First-principles data

[DFT-PBEsol] magnesium orthosilicate (I-42d, #122) (remark: without LO-TO splitting): highest zone-center phonon frequency = 935 cm⁻¹ [experiment: Mg2SiO4 (Fd-3m): highest zone-centre phonon = 834 cm⁻¹ (Raman)]
[MACE-MPA-0 (machine-learned potential)] Ga2Si2O7 (Fd-3m), on the lattice of In2Si2O7: lowest optical phonon at the zone centre (negative if imaginary) = -155.5 cm⁻¹
[DFT-PBEsol] InAlTe3 (R32): computed band gap = 0.0 eV
[DFT (LDA)] Ge₄S₂SeTe (Cm, #8) (remark: doubtful: the gap is so narrow that the bands may be inverted): mean electron effective mass = 0.13 electron masses
[DFT-HSE06] InSn (P4/mmm), at 4 GPa: density of states within about 0.2 eV of the Fermi level = 0.424 states/eV per atom, mean Fermi velocity = 12.55 10⁵ m/s
[r²SCAN+SOC] Al₂CuMo (P4/mmm, #123): net magnetic moment = 0.2 μB per atom
[SevenNet-l3i5 (machine-learned potential)] ScGa2AlN4 (Pmm2), +3% uniaxial strain along [100]: energy relative to the unstrained cell = 7.133 meV/atom, uniaxial stress, positive in tension = 6.141 GPa
[HSE12s] Mg2PtCu (I4/mmm), on the lattice of Mg2PtPd: density of states within about 0.2 eV of the Fermi level = 0.276 states/eV per atom, mean Fermi velocity = 11.67 10⁵ m/s